First-principles data

HSE run on MgZn2Te3 [Cc, #9] finished: average volume per atom = 30.6 A^3/atom
r²SCAN run on Cs2PdC2 [P-3m1, #164] finished: average volume per atom = 29.5 A^3/atom [experimental value: volume = 29.02 Å³/atom (diffraction)]
r²SCAN+U run on Ca8La8Mn7Fe8RhO48 [P1, #1] finished: average volume per atom = 11.4 A^3/atom
r²SCAN run on Mn3Ru [Cmcm, #63] finished: average volume per atom = 13.9 A^3/atom
r²SCAN run on Li5YS4 [Immm, #71] finished: average volume per atom = 18.5 A^3/atom
r²SCAN run on Bi14CrO24 [P1, #1] finished: average volume per atom = 16.8 A^3/atom
r²SCAN+rVV10 run on ordered MgTe0.8Se0.2 [I-4, #82] finished: average volume per atom = 31.8 A^3/atom
r²SCAN+rVV10 run on HfZr3 [P63/mmc] finished: average volume per atom = 23.0 A^3/atom
r²SCAN+rVV10 run on Gd3CuO6 [P-1] finished: average volume per atom = 13.2 A^3/atom
HSE run on Ca7HgGe16O40 [P1, #1] finished: average volume per atom = 11.4 A^3/atom
vdW-DF-cx run on BiGeTe3 [P-31m] finished: average volume per atom = 32.8 A^3/atom
r²SCAN+rVV10 run on RbAg3Te2 [C2/m, #12] finished: average volume per atom = 28.2 A^3/atom [experimental value: volume = 28.47 Å³/atom (diffraction)]